CaV4O9 (P4/n): theory against experiment

Lattice constant a
- measured: 8.333 Å (diffraction)
- calculated, PBE+U: 8.427 Å

Lattice constant c
- measured: 5.008 Å (diffraction)
- calculated, PBE+U: 5.191 Å

Volume
- measured: 12.42 Å³/atom (diffraction)
- calculated, r²SCANh: 12.26 Å³/atom
- calculated, r²SCAN+U: 12.34 Å³/atom
- calculated, r²SCAN+U+rVV10: 11.99 Å³/atom
- calculated, HSE06: 12.6 Å³/atom
- calculated, r²SCAN: 12.32 Å³/atom
- calculated, PBE+U: 13.17 Å³/atom